compound & symmetry & case & functional & remark & result & experimental value \\
\hline
gallium yttrium nitride (GaYN2) & P-4m2 & - & LAK & - & mean atomic volume 15.1 Å³ per atom & - \\
antifluorite SnMg2 & - & in the Mg2Pb lattice & PET-OMAD-S (machine-learned potential) & - & lowest optical phonon frequency at Γ (imaginary shown as negative) 170.8 cm⁻¹ & - \\
potassium scandium telluride (KScTe2) & R-3m & - & DFT (LDA) & - & mean atomic volume 29.8 Å³ per atom & - \\
TiAl intermetallic & P-6m2 & - & DFT (PBE) & - & resistivity–mean free path product in the basal plane 6.794 10⁻¹⁶ Ω m²; (ρλ)_c 11.93 10⁻¹⁶ Ω m² & - \\
zinc-blende GaP & - & (001) in-plane biaxial strain of -0.75% & DFT (r2SCAN) & - & calculated smallest direct gap 2.326 eV & unstrained GaP (F-43m): smallest direct gap = 2.77 eV (298 K, spectroscopic ellipsometry) \\
Zr2VCN2 & P3m1 & - & DFT (PBEsol) & without LO-TO splitting & top zone-centre optical mode 616 cm⁻¹ & - \\
B2 MgLu & Pm-3m & - & DFT (PBEsol) & - & density of states within about 0.2 eV of the Fermi energy 1.109 states/eV per atom; mean Fermi speed 3.797 10⁵ m/s; Hill-averaged shear modulus GH 26.66 GPa; aggregate Young's modulus Y (VRH) 67.33 GPa; single-crystal elastic constant C11 60.50 GPa; single-crystal elastic constant C12 40.65 GPa & - \\
alpha-AlLiO2 & R-3m & - & PET-OMat-S (machine-learned potential) & - & lowest optical phonon frequency at Γ (imaginary shown as negative) 226.8 cm⁻¹; average κL at room temperature 18.41 W/(m·K); lattice thermal conductivity perpendicular to the c axis at room temperature 23.03 W/(m·K); lattice thermal conductivity κL along c at room temperature 9.186 W/(m·K); directionally averaged lattice thermal conductivity at room temperature without isotope scattering 18.88 W/(m·K) & AlLiO2 (P41212): thermal conductivity = 13.5 W/(m K) (300 K, experimental value quoted from Ortiz et al.) \\
potassium iodide (KI) & Fm-3m & - & DFT (PBEsol) & - & Hill-averaged shear modulus GH 6.12 GPa; aggregate Young's modulus Y (VRH) 15.73 GPa; single-crystal elastic constant C11 29.62 GPa; single-crystal elastic constant C12 3.48 GPa; single-crystal elastic constant C44 3.48 GPa & shear modulus = 5.96 GPa (NaCl structure, polycrystal, 298 K, Voigt-Reuss-Hill average of single-crystal constants, from single-crystal elastic constants), Young's modulus = 14 GPa, C11 = 27.4 GPa (single crystal), C12 = 4.3 GPa (cubic, single crystal, 298 K), C44 = 3.7 GPa (295 K) \\
BN & F-43m & at 20 GPa & DFT (PBEsol) & - & mean atomic volume 5.6 Å³ per atom & BN (F-43m) at ambient pressure: volume = 5.91 Å³/atom (diffraction) \\
rock-salt ScS & Fm-3m & - & DFT (PBE) & - & mean atomic volume 17.7 Å³ per atom & volume = 17.23 Å³/atom (diffraction) \\
fluorite-type SrCl2 & - & - & DFT (PBEsol) & - & Hill-averaged shear modulus GH 15.05 GPa; aggregate Young's modulus Y (VRH) 39.91 GPa; single-crystal elastic constant C11 73.26 GPa; single-crystal elastic constant C12 20.60 GPa; single-crystal elastic constant C44 10.16 GPa & shear modulus = 14.41 GPa (fluorite, 298 K, Hill average of single-crystal constants, Brillouin scattering elastic constants), C11 = 70.2 GPa, C12 = 16 GPa (fluorite, single crystal, 300 K, ultrasonic), C44 = 9.72 GPa \\
1T-LiTiS2 & P-3m1 & - & DFT (PBE) & - & density of states within about 0.2 eV of the Fermi energy 0.534 states/eV per atom; mean Fermi speed 3.556 10⁵ m/s; direction-averaged Drude plasma frequency 3.666 eV; in-plane Drude plasma frequency 4.332 eV; Drude plasma energy ħω_p along the c axis 1.667 eV; direction-averaged ρλ 14.78 10⁻¹⁶ Ω m² & - \\
silver subfluoride (Ag2F) & P-3m1 & uniaxial strain ε = +2% along [1-100] & PBE+D3(BJ) & - & calculated bandgap 0.00 eV & unstrained Ag2F (P-3m1): band gap = 0 eV (a metal, no gap) \\
gallium aluminum phosphide (Ga2AlP3) & P3m1 & - & HSE06@PBE & - & calculated smallest direct gap 2.839 eV & - \\
L12 Pt3Sn & Pm-3m & at 9 GPa & DFT (PBEsol) & - & mean atomic volume 15.5 Å³ per atom & Pt3Sn (Pm-3m) at ambient pressure: volume = 16.00 Å³/atom (diffraction) \\